DFT results

Compound & Symmetry & Case & Method & Remark & Result & expt. \\
\hline
InSbSeTe2 & - & sheet, two layers, turned 180°, Te over Se & PBE+D3(BJ) & doubtful: the gap is so narrow that the bands may be crossed or inverted & calculated minimum direct band gap 0.269 eV & - \\
InGaSe2 & - & 2D sheet & PBE+D3(BJ)+SOC & - & calculated minimum direct band gap 1.482 eV & - \\
BiSbSe2Te & - & 2D sheet & PBEsol+D3(BJ) & - & calculated minimum direct band gap 1.186 eV & - \\
MoSe2 & - & 2D sheet, bilayer, parallel stacking, Se above a hollow site & HSE06@PBE & doubtful & electron affinity χ 3.54 eV & - \\
monoclinic ZrTiSi2 & #11 & m/n superlattice, m = 2, n = 2 & WC & - & calculated Eg 0.00 eV & - \\
B2 KCl & - & - & r2SCAN+D3(BJ) & - & calculated Eg 5.97 eV & KCl (Fm-3m): band gap = 8.5 eV \\
CoNi3Al4Si4 & P21/m & 4 + 4 superlattice & MACE-MPA-0 (machine-learned potential) & - & arithmetic mean of the Voigt and Reuss shear moduli 49.96 GPa; Hill-averaged Young's modulus 133.3 GPa; Poisson's ratio (Voigt–Reuss–Hill average) 0.334; vL (polycrystal) 6.693 km s⁻¹; vt (polycrystal) 3.343 km s⁻¹; Debye temperature from elastic wave velocities 462.3 K & - \\
Pd2Fe2CoPtNi2 & Pmmm & 1 + 1 superlattice & EAM (force field) & - & bulk modulus 169 GPa & - \\
tetragonal Al3PAs2 & #119 & - & MACE-MPA-0 (machine-learned potential) & - & ΔEf -0.53 eV per atom & - \\
WSe2 & - & 2D sheet, bilayer, 180° twist, Se on top of W & rev-vdW-DF2 & - & electron affinity χ 3.90 eV & - \\
TaSiC2 & P63mc & - & GGA-PBE & doubtful: it includes the strain energy of another functional's geometry & ΔEf 0.07 eV per atom & - \\
Sr2TiRuO6 & P4/mmm & - & TPSS & - & spin polarisation of the electronic states near the Fermi level 2.60 % & - \\
CsSnI2Br perovskite & #123 & - & PBE0 & - & calculated Eg 1.33 eV & CsSnI2Br (phase not stated): optical gap = 1.37 eV (Tauc plot) \\
InGaPAs & Pmm2 & 3 + 3 superlattice & GFN1-xTB (tight binding) & - & arithmetic mean of the Voigt and Reuss shear moduli 25.32 GPa; Hill-averaged Young's modulus 67.27 GPa; Poisson's ratio (Voigt–Reuss–Hill average) 0.329; empirical Vickers hardness estimate 3.823 GPa; vL (polycrystal) 4.496 km s⁻¹; vt (polycrystal) 2.272 km s⁻¹ & - \\
GaAs & - & - & PBEsol0 & - & calculated Eg 1.50 eV & band gap = 1.42 eV (cubic, direct) \\
orthorhombic AgAlSeS & #24 & m/n superlattice, m = 1, n = 1 & GGA-PBEsol & - & average distance between S and its 4 nearest neighbours 2.390 angstrom & - \\
orthorhombic HfTiSi2O8 & #65 & m/n superlattice, m = 2, n = 2 & GGA-PBE & - & hole effective mass mh* harmonically averaged over directions 1.934 m_e & - \\
orthorhombic Mo2NiAg & #25 & - & GGA-PBEsol & doubtful: it includes the strain energy of another functional's geometry & ΔEf 0.33 eV per atom & - \\
PtSeTe & - & sheet, two layers, parallel, Te over Se & HSEsol & doubtful & IP 5.93 eV & - \\
VAsBr & - & 2D sheet, double layer, 180° relative rotation, As facing a hollow of the other layer & PBE+D3(BJ) & - & DOS within ~0.2 eV of EF 0.642 states/eV per atom; spin polarisation of the electronic states near the Fermi level -23.35 %; highest spin magnetic moment among all atomic sites 0.759 μB; interlayer binding energy Eb of the two sheets 0.575 J/m^2 & - \\
WSeTe & - & sheet, two layers, parallel, Se over a hollow & LDA & - & calculated Eg 0.67 eV & - \\
SnSe2 & - & sheet, two layers, parallel, Se over a deeper Se & r²SCAN & - & IP 6.26 eV & - \\
PtNiSiGe & Pm & 1 + 1 superlattice & GGA-PBEsol & - & calculated Eg 0.00 eV & - \\
rhombohedral Hf3Zr3C2N2 & #148 & m/n superlattice, m = 2, n = 2 & PET-OMat-S (machine-learned potential) & - & elastic stiffness coefficient c44 102.3 GPa & - \\